Simulation summary

NiCo<sub>2</sub>TiSi<sub>5</sub> (P3m1) by r²SCAN => a 3.817 Å, unit-cell parameter c 9.403 Å
ZnNiPtHf (F-43m), Ti on the Hf site, dopant: Ti, 12.5% by r²SCAN => a 6.199 Å, average distance from the dopant site to its 8 nearest neighbors 2.600 Å, change in average atomic volume -1.104 %
Y4Al2O9 (P21/c) by PBEsol => a 7.330 Å, unit-cell edge length b 10.43 Å, unit-cell parameter c 11.10 Å, density ρ 4.566 g/cm^3, average nearest-neighbor distance 1.944 Å, β (conventional cell) 108.4 degrees [observed: a = 7.378, b = 10.474, c = 11.125 Å (diffraction, on the paper's own axes), density 4.497 g/cm³ (ceramic, 99.5% dense, spark plasma sintered at 1800 C, Archimedes)]
AgSbOS (P4/nmm) by HSE06+D3 => a 3.827 Å, unit-cell parameter c 8.954 Å, density ρ 7.032 g/cm^3, average nearest-neighbor distance 2.455 Å, average distance d<sub>avg</sub> from Sb to the 4 nearest atoms 2.253 Å
orthorhombic ZrPbO<sub>3</sub>, Ge on the Pb site (8-fold site), 1 of 8 replaced by HSE06 => a 5.899 Å, unit-cell edge length b 11.79 Å, unit-cell parameter c 8.190 Å, average distance from the dopant site to its 8 nearest neighbors 2.668 Å, change in average atomic volume -0.609 %
Ga<sub>5</sub>In<sub>2</sub>PAs<sub>6</sub> (Cm), Si on the As site (site 1 of 6), 1 of 18 replaced by r²SCAN => a 7.028 Å, unit-cell edge length b 4.057 Å, unit-cell parameter c 23.57 Å, average distance from the dopant site to its 4 nearest neighbors 2.402 Å, change in average atomic volume -0.311 %
Hf3Ir2CuAl3 (P31m), Pt substituting for Ir, 1 in 6 by r²SCAN => a 7.142 Å, unit-cell parameter c 3.401 Å, average distance from the dopant site to its 9 nearest neighbors 2.761 Å, change in average atomic volume 0.474 %
AlMo<sub>4</sub>Nb<sub>5</sub> (P4/mmm) by r²SCAN => a 3.261 Å, unit-cell parameter c 15.74 Å, density ρ 8.683 g/cm^3, average nearest-neighbor distance 2.770 Å, shortest interatomic distance d<sub>min</sub> 2.734 Å
AlGa<sub>5</sub>As<sub>4</sub>Sb<sub>2</sub> (Pmm2), P on the Sb site (next to 2 Al and 2 Ga), dopant: P, 25% by HSE06 => a 4.092 Å, unit-cell edge length b 4.093 Å, average distance from the dopant site to its 4 nearest neighbors 2.401 Å, change in average atomic volume -3.021 %
Zr<sub>3</sub>O (P6<sub>3</sub>22), F on the O site, 1 of 6 replaced by r²SCAN => a 5.669 Å, unit-cell parameter c 5.205 Å, average distance from the dopant site to its 6 nearest neighbors 2.356 Å, change in average atomic volume 0.805 %
ZnMgSr<sub>2</sub> (R3m), Sn on the Mg site, 1 of 7 replaced by PBEsol => a 4.716 Å, unit-cell parameter c 22.77 Å, average distance from the dopant site to its 3 nearest neighbors 2.734 Å, change in average atomic volume -0.316 %
CuAl2-type NiTa<sub>2</sub> (I4/mcm), As on the Ni site, 1 of 8 replaced by r²SCAN => a 6.200 Å, unit-cell parameter c 4.869 Å, average distance from the dopant site to its 10 nearest neighbors 2.641 Å, change in average atomic volume 0.925 %
GeO2 (I-4), Al substituting for Ge, 1 in 12 by r²SCAN => a 9.055 Å, unit-cell parameter c 5.092 Å, average distance from the dopant site to its 4 nearest neighbors 1.743 Å, change in average atomic volume 1.610 %
InHg<sub>2</sub>AgTe<sub>4</sub> (I-42m) by r²SCAN => a 6.588 Å, unit-cell parameter c 12.85 Å
ZrBaO<sub>3</sub> (Imma), Pb on the Ba site, 1 of 8 replaced by PBEsol => a 5.905 Å, unit-cell edge length b 8.332 Å, unit-cell parameter c 5.911 Å, average distance from the dopant site to its 12 nearest neighbors 2.980 Å, change in average atomic volume -0.242 %
YSc3AlN5 (Imm2) by HSE06 => a 3.168 Å, unit-cell edge length b 4.562 Å, unit-cell parameter c 15.89 Å, density ρ 4.640 g/cm^3, average nearest-neighbor distance 2.186 Å, average distance d<sub>avg</sub> from Al to the 6 nearest atoms 2.200 Å
NiPt<sub>8</sub>La<sub>3</sub> (R-3m), Zr on the La site (20-fold site), 1 of 12 replaced by r²SCAN => a 5.434 Å, unit-cell parameter c 26.40 Å, average distance from the dopant site to its 20 nearest neighbors 3.391 Å, change in average atomic volume -0.633 %
MnB<sub>2</sub> (P6/mmm) by PBEsol (remark: not the ground state) => a 2.970 Å, unit-cell parameter c 2.878 Å [observed: a = 3.009, c = 3.037 Å (hexagonal)]
seligmannite (PbCuAsS<sub>3</sub>), P on the S site (site 3 of 4), 1 of 12 replaced by r²SCAN => a 7.520 Å, unit-cell edge length b 8.129 Å, unit-cell parameter c 9.091 Å, average distance from the dopant site to its 2 nearest neighbors 2.308 Å, change in average atomic volume 0.042 %
VTi<sub>2</sub>CN<sub>2</sub> (I4/mmm), Mo on the vanadium site, 1 of 5 replaced by r²SCAN => a 2.971 Å, unit-cell parameter c 12.81 Å, average distance from the dopant site to its 6 nearest neighbors 2.158 Å, change in average atomic volume 0.979 %
In<sub>2</sub>AsSb (P1), Cd on the In site (site 2 of 4), 1 of 16 replaced by r²SCAN => a 4.451 Å, unit-cell edge length b 7.741 Å, unit-cell parameter c 7.781 Å, average distance from the dopant site to its 4 nearest neighbors 2.748 Å
CuNi<sub>2</sub>Co (R-3m) by r²SCAN => a 2.470 Å, unit-cell parameter c 24.49 Å, density ρ 9.238 g/cm^3, average nearest-neighbor distance 2.462 Å, shortest interatomic distance d<sub>min</sub> 2.459 Å
GaAlBAs3 (Cm) by r²SCAN => a 12.62 Å, unit-cell edge length b 3.772 Å, unit-cell parameter c 5.448 Å
BiK<sub>2</sub>RbI<sub>6</sub> (R3) by HSE06 => a 8.784 Å, unit-cell parameter c 22.95 Å